Simulation summary

Compound	Symmetry	Case	expt.	Method	Remark	Formation energy per atom [eV/atom]
La3NbO7	Cmcm, #63	-	-	WC	doubtful: it includes the strain energy of another functional's geometry	-3.42
MgZn2Te3	Imm2, #44	-	-	PET-OMAD-S (machine-learned potential)	-	-0.53
HfMoN2	P-6m2, #187	-	-	PET-OMat-S (machine-learned potential)	-	-0.89
Al2In2P2AsSb	Pmm2, #25	-	-	PET-OMat-S (machine-learned potential)	-	-0.29
PtIr3Ge2Si2	Pm, #6	-	-	PW91	-	-0.46
Na4MgCdCl8	P2/m, #10	-	-	PW91	doubtful: it includes the strain energy of another functional's geometry	-1.72
Li2ScBiS4	C2/m	-	-	PET-OMat-S+D3(BJ) (machine-learned potential)	-	-1.39
HfZrTi2Ge2Si6	C2, #5	-	-	r²SCAN	-	-0.45
Ag2Au3Bi	R32, #155	-	-	GGA-PBE	-	0.02
Hf5ZrN6	P-6m2, #187	-	-	GGA-PBEsol	-	-1.95
SnZn3O4	Cm	-	-	r²SCAN	-	-1.48
hafnium(IV) oxide (HfO2)	P4_2/nmc, #137	-	HfO2 (phase not stated): formation enthalpy -271.5 kcal/mol, or -3.924 eV/atom (298 K)	revPBE	doubtful: it includes the strain energy of another functional's geometry	-3.30
Ga2TeSe	P-3m1	-	-	r2SCAN+D3(BJ)	doubtful: it includes the strain energy of another functional's geometry	-0.52
Hf3ZrO4S2Te2	P1, #1	-	-	DFT-LDA	-	-2.51
Hf3ZrSn4Se16	-	free-standing 2D crystal	-	GGA-PBEsol	-	-0.77
Ti3CN2	P-3m1	-	-	GGA-PBE	-	-1.48
CoCu	P-6m2, #187	-	-	WC	doubtful: it includes the strain energy of another functional's geometry	0.16
rock-salt ScSe	Fm-3m	-	-	GGA-PBE	doubtful: it includes the strain energy of another functional's geometry	-1.59
K6NbSbSe8	R3, #146	-	-	r2SCAN+rVV10	doubtful: it includes the strain energy of another functional's geometry	-1.16
NaAgLi2H8N4	C2	-	-	revPBE	doubtful: it includes the strain energy of another functional's geometry	-0.22
germanium(IV) selenide (GeSe2)	Fdd2, #43	-	GeSe2 (P21/c): formation enthalpy -102 kJ/mol (by combustion calorimetry in fluorine)	r²SCAN	doubtful: it includes the strain energy of another functional's geometry	-0.31
Re3MoS3Se2Te3	Cm, #8	-	-	r2SCAN+D3(BJ)-ATM	doubtful: it includes the strain energy of another functional's geometry	-0.31
HfTiSe2Te2	Pm, #6	-	-	r2SCAN+D3(BJ)	-	-1.16
HfTi2	C2/m, #12	-	-	GGA-PBE	-	0.03
K2Au2GeSe4	Fddd	-	-	WC	doubtful: it includes the strain energy of another functional's geometry	-0.56
AlIn2GaTe4	I222, #23	-	-	GGA-PBE	-	-0.19
RbAuI3	C2/m	-	-	optB88-vdW	-	-1.02
VSn2S2Se4	C2/m	sheet, 1 layer	-	PET-OMat-S (machine-learned potential)	doubtful: it includes the strain energy of another functional's geometry	-0.42
CdInGaSe4	P222, #16	-	-	WC	-	-0.55
HgZn3S4	P3m1	-	-	PBE+D3(BJ)	doubtful: it includes the strain energy of another functional's geometry	-0.68
Na3Ta2NbO9	P-3m1, #164	-	-	MACE-MPA-0 (machine-learned potential)	-	-2.72
WTeS	C2/m, #12	-	-	SevenNet-l3i5 (machine-learned potential)	doubtful: it includes the strain energy of another functional's geometry	-0.40